Computed values

| crystal | symmetry | case | experiment | theory | remark | result |
|---|---|---|---|---|---|---|
| parascandolaite (KMgF3) | - | - | C44 50 GPa (298 K, ultrasonic pulse superposition) | revPBE | - | elastic stiffness constant C33 103 GPa; elastic stiffness constant C44 41.3 GPa; elastic stiffness constant C66 41.3 GPa |
| α-SnSe | Pnma, No. 62 | on the r2SCAN+rVV10 structure | smallest direct gap 1.05 eV (orthorhombic layered Pmcn, 300 K, polarised white-light reflection/transmission) | DD-r2SCANH with spin-orbit coupling | - | calculated E_g (direct) 1.40 eV |
| skutterudite RhSb3 | - | - | volume 24.59 Å³/atom (diffraction) | r2SCAN-L | - | mean atomic volume 25.7 A^3/atom |
| orthorhombic MnGeO3 | Pbca, No. 61 | - | Debye temperature 230 K (orthopyroxene (enstatite type), calorimetric, from heat capacity between 15.6 and 29 K); MnGeO3 (ilmenite structure, R-3): longitudinal speed of sound 6.96 km/s (polycrystal), transverse speed of sound 3.61 km/s (polycrystal) | r2SCAN+U | - | longitudinal acoustic velocity (v_L) 5.87 km s⁻¹; shear wave velocity 3.10 km s⁻¹; Debye temperature θ_D 446 K |
| BaAg2SnS4 | I222 | - | - | r2SCANh | - | calculated E_g (direct) 1.98 eV |
| vulcanite CuTe | Pmmn | - | a = 3.149, b = 4.086, c = 6.946 Å (on the paper's own axes) | HSEsol | - | lattice constant a 3.057 angstrom; lattice constant b 4.076 angstrom; lattice constant c 7.124 angstrom |
| tetragonal MnNi | P4/mmm, No. 123 | - | - | rev-vdW-DF2 | - | enthalpy of formation -0.17 eV/atom |
| rhombohedral Ba3V2O8 | R-3m, No. 166 | - | volume 15.88 Å³/atom (diffraction) | DFT (PBEsol) | - | mean atomic volume 15.5 A^3/atom |
| MnP-type NiSi | - | - | NiSi (Pnma): Young's modulus 132 GPa (average for polycrystalline thin film) | r2SCAN+D3 | - | shear modulus of a randomly oriented polycrystal 94.3 GPa; isotropic Young's modulus 242 GPa; aggregate Poisson's ratio 0.283; elastic stiffness constant C11 306 GPa; elastic stiffness constant C12 182 GPa; elastic stiffness constant C13 96.0 GPa |
| orthorhombic NdFeO3 | Pnma, No. 62 | - | - | DFT-LDA | 4f moments left out | total magnetic moment per atom 0.52 μ_B/atom |
| Heusler Rh2MnSn | - | - | - | BLYP | - | enthalpy of formation -0.30 eV/atom |
| TlCl | Pm-3m | - | shear modulus 9.2 GPa, Young's modulus 24 GPa, Poisson's ratio 0.33, C11 40.3 GPa (single crystal), C12 15.5 GPa (cubic, single crystal, 298 K) | revTPSS | - | shear modulus of a randomly oriented polycrystal 12.4 GPa; isotropic Young's modulus 32.2 GPa; aggregate Poisson's ratio 0.301; elastic stiffness constant C11 44.8 GPa; elastic stiffness constant C12 18.1 GPa; elastic stiffness constant C13 18.1 GPa |
| hexagonal Na3Sb | P63/mmc | on the r2SCAN+rVV10 structure | band gap 1.1 eV (α) | CAM-B3LYP | - | calculated energy band gap 3.33 eV |
| dwornikite (NiSO4·H2O) | - | - | volume 9.50 Å³/atom (diffraction) | BEEF-vdW | - | mean atomic volume 10.1 A^3/atom |
| rhombohedral PrAlO3 | - | - | - | SCAN | 4f levels left out | calculated energy band gap 4.60 eV |
| zinc-blende InSb | F-43m, No. 216 | - | longitudinal speed of sound 3.7 km/s, transverse speed of sound 1.91 km/s (293 K), Debye temperature 202 K | RPBE | - | longitudinal acoustic velocity (v_L) 3.33 km s⁻¹; shear wave velocity 1.91 km s⁻¹; Debye temperature θ_D 186 K |